Calculated properties

Task: estimate the HISS result for the Mg$_2$NiO$_3$ (11$\bar{2}$0) surface (space group P$\bar{3}$m1, No. 164) (film 8.9 angstroms in thickness).
Answer: net spin moment 0.33 μB/atom

Task: estimate the PBEsol result for the orthorhombic BiMnO$_3$ (001) surface (film 5.4 angstroms in thickness).
Answer: net spin moment 0.80 μB/atom

Task: estimate the rVV10 result for a sheet of FeGeOSe (space group Pca21) (1 layer) (remark: not the ground state).
Answer: net spin moment 1.00 μB/atom

Q: What does GAM give for the Co$_4$Ni (001) surface (space group Immm, No. 71) (film 6.1 angstroms in thickness)?
A: The net spin moment is 1.60 μB/atom.

Task: estimate the PBEsol result for the CuGdGe (11$\bar{2}$0) surface (space group P6$_3$/mmc, No. 194) (film 8.4 angstroms in thickness).
Answer: net spin moment 2.35 μB/atom

Task: estimate the PBEsol+SOC result for L10 CoPt (space group P4/mmm, No. 123).
Answer: net spin moment 1.09 μB/atom
In experiments on it, the net moment is 1.2 μB/atom.

Task: estimate the r2SCAN result for a nanosheet of GeMnTe$_3$ (space group R$\bar{3}$, No. 148) (2L).
Answer: net spin moment 0.80 μB/atom

Q: What does HSE06 give for BaCaCoMnO$_5$ (space group I4/mmm, No. 139)?
A: The net spin moment is 0.78 μB/atom.

Q: What does PBEsol give for the D019 Co$_3$Ti (10$\bar{1}$0) surface (film 8.7 angstroms in thickness)?
A: The net spin moment is 0.74 μB/atom.

Q: What does HISS give for CaFeMnSi$_2$ (space group I$\bar{4}$m2, No. 119)?
A: The net spin moment is 1.22 μB/atom.

Q: What does PBEsol+U give for the CrF$_6$La (001) surface (space group Fm$\bar{3}$m, No. 225) (film 8.4 angstroms in thickness)?
A: The net spin moment is 0.38 μB/atom.

Q: What does PBEsol+SOC give for the Fe$_4$MoTa (10$\bar{1}$0) surface (space group P$\bar{3}$m1, No. 164) (film 4.0 angstroms in thickness)?
A: The net spin moment is 1.07 μB/atom.

Q: What does r2SCAN give for the M-type GdO$_4$Ta (010) surface (space group C2/c, No. 15) (film 16.5 angstroms in thickness)?
A: The net spin moment is 1.17 μB/atom.

Q: What does PBEsol+SOC give for NdCoGe2 (space group Cmcm)?
A: The net spin moment is 0.79 μB/atom.

Q: What does PBEsol give for Mn2CoNi12 (space group C2/m)?
A: The net spin moment is 0.85 μB/atom.

Q: What does r2SCAN give for the CoNiZn$_2$ (110) surface (space group Fm$\bar{3}$m, No. 225) (film 8.0 angstroms in thickness)?
A: The net spin moment is 0.35 μB/atom.

Task: estimate the r2SCAN result for Fe$_2$Nd$_2$O$_3$Se$_2$ (space group I4/mmm, No. 139) (remark: doubtful: the cell isn't fully relaxed).
Answer: net spin moment 1.56 μB/atom

Q: What does PBEsol give for the CrS$_3$Th (100) surface (space group Pnma, No. 62) (film 10.6 angstroms in thickness) (remark: not the ground state)?
A: The net spin moment is 0.65 μB/atom.

Task: estimate the r2SCAN result for the (11-20) surface of CsScMnBr6 (space group P312) (13.6 Å film).
Answer: net spin moment 0.56 μB/atom

Q: What does TM give for NpSeO5 (space group P21/m)?
A: The net spin moment is 0.14 μB/atom.

Task: estimate the PBEsol result for O$_3$RuV (space group P$\bar{1}$, No. 2).
Answer: net spin moment 0.19 μB/atom

Task: estimate the r2SCAN+D3(BJ) result for a nanosheet of Br$_6$CuPd (space group C2/m, No. 12) (1L nanosheet).
Answer: net spin moment 0.12 μB/atom

Task: estimate the r2SCAN result for Co$_2$Fe$_3$Mn$_2$ (space group C2/m, No. 12).
Answer: net spin moment 2.71 μB/atom

Q: What does r2SCAN give for the Br$_6$CoCs$_2$Sc (10$\bar{1}$0) surface (space group P$\bar{3}$m1, No. 164) (film 6.6 angstroms in thickness)?
A: The net spin moment is 0.20 μB/atom.

Q: What does LDA give for CoCuMgO$_3$ (space group Pmn2$_1$, No. 31) (remark: doubtful)?
A: The net spin moment is 0.35 μB/atom.

Task: estimate the r2SCAN+rVV10 result for the (10-10) surface of RbNiBr3 (space group P63/mmc) (12.5 Å film) (remark: not the ground state).
Answer: net spin moment 0.40 μB/atom

Task: estimate the BLYP result for B2 MnNi.
Answer: net spin moment 2.16 μB/atom

Q: What does r2SCAN give for Hf$_6$MnN$_2$V (space group Amm2, No. 38)?
A: The net spin moment is 0.57 μB/atom.

Task: estimate the HSE06 result for Ca$_2$I$_6$Mn (space group P$\bar{3}$1m, No. 162).
Answer: net spin moment 0.56 μB/atom

Q: What does PBEsol give for the CrZn$_4$ (110) surface (space group I4/m, No. 87) (film 12.6 angstroms in thickness)?
A: The net spin moment is 0.67 μB/atom.

Task: estimate the r2SCAN result for a (10$\bar{1}$0) surface slab of Co$_4$FePt (~10 Å thick, outermost Co replaced by Ni).
Answer: net spin moment 1.59 μB/atom

Q: What does PBEsol give for the Co$_4$FeNi (11$\bar{2}$0) surface (space group P3m1, No. 156) (film 3.7 angstroms in thickness) (remark: doubtful)?
A: The net spin moment is 1.77 μB/atom.